{"formula": "Fe₂YO", "sg": "Imma", "xc": "DFT-PBEsol", "atomic volume [Å3/atom]": 13.9}
{"formula": "tetradymite-type Bi2Te2Se", "sg": "R-3m", "case": "-1.5% uniaxial strain along [1-100]", "xc": "HSE06+D3", "atomic volume [Å3/atom]": 32.4}
{"formula": "trirutile Ta₂VO₆", "case": "under biaxial strain of +3% in the (001) plane", "xc": "DFT-r2SCAN", "remark": "not the ground state", "atomic volume [Å3/atom]": 12.0, "measured": "unstrained Ta2VO6 (P42/mnm): volume 11.05 Å³/atom (diffraction)"}
{"formula": "guanajuatite (Bi₂Se₃)", "xc": "DFT-PBEsol", "atomic volume [Å3/atom]": 27.4, "measured": "volume 28.11 Å³/atom (diffraction)"}
{"formula": "S", "sg": "C2/c", "case": "-0.75% biaxial strain in the (100) plane", "xc": "rev-vdW-DF2", "atomic volume [Å3/atom]": 24.8, "measured": "unstrained S (Fddd): volume 25.32 Å³/atom (diffraction)"}
{"formula": "Li₂MoS₄", "sg": "Fd-3m", "xc": "B3PW91", "atomic volume [Å3/atom]": 20.5}
{"formula": "ordered Cu₂Si₀.₅Ge₀.₅Te₃", "sg": "Cm", "xc": "MACE-MPA-0 (machine-learned potential)", "atomic volume [Å3/atom]": 27.3}
{"formula": "Sr₄Pt₃P", "sg": "Pmm2", "xc": "DFT-HSE06", "atomic volume [Å3/atom]": 27.1}